Calculated properties

HSE06 run on LaNiGe (P4/nmm), on the lattice of LaRuGe finished: D(E) averaged from about 0.2 eV below to about 0.2 eV above E_F = 0.549 states/eV per atom
HSE06 run on Cd3 Hg1 Se3 Te1 (Cm, #8) finished: theoretical energy gap = 0.85 eV
DD-r2SCANH+SOC run on Fr1 I6 In1 Lu1 Rb1 (F4̄3m, #216) finished: theoretical energy gap = 4.03 eV
MS0 run on Ge1 Nb1 Rh1 (F4̄3m, #216), uniaxially strained by +1.5% along [110] finished: theoretical lowest direct band-gap energy E_dir = 1.198 eV
r2SCAN run on Cd1 Cu2 S2 Se2 Sn1 (C2, #5), +1.5% biaxial (001) strain at constant perpendicular cell length finished: ⟨d_NN⟩ = 2.406 Å, shortest S–X distance (X in the first shell) = 2.306 Å, longest center-to-vertex distance in the S coordination polyhedron = 2.584 Å
LDA run on Na1 O1 Rb1 (F4̄3m, #216) finished: volume = 19.2 A^3/atom
PET-OMAD-S+D3(BJ) (machine-learned potential) run on Ca1 O16 W4 Zn3 (P2, #3) finished: volume = 11.2 A^3/atom
PBEsol run on LiPd2Cu9 (P-3m1) (remark: without LO-TO splitting) finished: top zone-centre optical mode = 414 1/cm
r2SCAN run on Ge1 Ni4 Si3 Sr2 (Amm2, #38) finished: D(E) averaged from about 0.4 eV below to about 0.4 eV above E_F = 0.568 states/eV per atom, largest normal-mode wavenumber at the simulation cell's Brillouin-zone center = 353.2 1/cm, mixing energy relative to SrNi₂Si₂ and SrNi₂Ge₂ in the I4/mmm structure = -1.496 meV/atom
r2SCAN+D3(BJ)+SOC run on Nb1 Ru1 Ta1 (Fmm2, #42) finished: D(E) averaged from about 0.4 eV below to about 0.4 eV above E_F = 0.804 states/eV per atom, mixing energy relative to Ta₂Ru and Nb₂Ru in the I4/mmm structure = -1.568 meV/atom
MACE-MPA-0 (machine-learned potential) run on delafossite PdCoO₂, +1.5% [11̄00] uniaxial strain, lateral dimensions fixed (remark: without LO-TO splitting) finished: top zone-centre optical mode = 509 1/cm; vs observed: unstrained PdCoO2 (delafossite, R-3m): highest zone-centre phonon 730 cm⁻¹ (single crystal)
HSE06 run on Hg1 Se1 Te2 Zn2 (P3m1, #156) (remark: doubtful: it includes the strain energy of another functional's geometry) finished: formation energy from the elements = -0.53 eV atom⁻¹